Calculated properties

| Formula | Symmetry | Method | Remark | Formation energy [eV/atom] | measured |
|---|---|---|---|---|---|
| D019 V3Sn | - | DFT-PBEsol | - | -0.1 | V3Sn (cubic, Pm-3n): formation enthalpy = -66.9 kJ/mol (298 K) |
| Pb2SnS2Se | I4mm | optB88-vdW | doubtful: it includes the strain energy of another functional's geometry | -0.6 | - |
| Ir2NiCu | P-6m2 | SevenNet-0 (machine-learned potential) | - | 0.1 | - |
| CuNi | #187 | PET-OMat-S (machine-learned potential) | - | 0.0 | - |
| PbSiC2 | Pmm2 | DFT (LDA) | doubtful: it includes the strain energy of another functional's geometry | 0.9 | - |
| Pb3SnTi2O9 | P4/mmm | DFT-PBEsol | - | -2.1 | - |
| Zn3InPAs2 | #187 | DFT (r2SCAN) | - | -0.1 | - |
| Bi2VPO8 | #82 | DFT-PBE | - | -1.9 | - |
| Nb3Mo3Co7 | #160 | DFT (r2SCAN) | - | 0.0 | - |
| Ru2FeNiSi8 | #160 | DFT (r2SCAN) | - | -0.3 | - |
| CoGa3 | P42/mnm | TPSS | doubtful: it includes the strain energy of another functional's geometry | -0.3 | formation enthalpy = -117.6 kJ/mol (powder, 298 K, direct synthesis calorimetry) |
| SnGeAs2 | I-42d | PET-MAD-S 1.6 (machine-learned potential) | doubtful: it relaxed to a cell whose proportions differ from the given one's by over 8% | 0.2 | - |
| LaLuO3 | #156 | MACE-MPA-0 (machine-learned potential) | - | -3.6 | - |
| NbWSi4 | F222 | DFT-PBE | doubtful: it includes the strain energy of another functional's geometry | -0.4 | - |
| Hg3Zn3S5Te | #156 | DFT (LDA) | doubtful: it includes the strain energy of another functional's geometry | -0.5 | - |
| SnZnSSe | #160 | MACE-MPA-0 (machine-learned potential) | doubtful: it relaxed to a cell whose proportions differ from the given one's by over 8% | -0.5 | - |
| Al4As3Sb | #38 | PBE+D3 | - | -0.4 | - |
| NbWB2 | Amm2 | MACE-MPA-0 (machine-learned potential) | - | -0.6 | - |
| Fe7Co4Ni3 | #99 | MACE-MPA-0 (machine-learned potential) | - | 0.0 | - |
| Si3GeSn2 | #44 | DFT-PBEsol | - | 0.1 | - |
| Hf3ZrSe8 | #115 | DFT-PBEsol | - | -1.1 | - |
| SnZrWTe6 | #156 | rev-vdW-DF2 | - | -0.2 | - |
| Ga3NPSb | P3m1 | DFT-PBEsol | - | 0.0 | - |
| TaNbP2 | #44 | PET-OMat-S+D3(BJ) (machine-learned potential) | - | -1.0 | - |
| Heusler LuAu2In | - | DFT (r2SCAN) | doubtful: it includes the strain energy of another functional's geometry | -0.7 | - |
| Ga3Al2PSb4 | #44 | DFT-PBEsol | - | -0.1 | - |
| Ruddlesden–Popper Li2SrTa2O7 | #139 | DFT-PBEsol | - | -2.9 | - |
| Pt4GeSi3 | #6 | DFT (LDA) | doubtful: it includes the strain energy of another functional's geometry | -0.7 | - |
| CoAgAl2 | P4/mmm | DFT-PBE | doubtful: it includes the strain energy of another functional's geometry | -0.3 | - |
| HfZr2VN4 | Pmm2 | MS2 | doubtful: it includes the strain energy of another functional's geometry | -1.6 | - |
| VNb2CN2 | #187 | DFT-PBE | doubtful: it includes the strain energy of another functional's geometry | -0.8 | - |
| Na3SbNi2O6 | C2/m | PBE+U | - | -1.8 | - |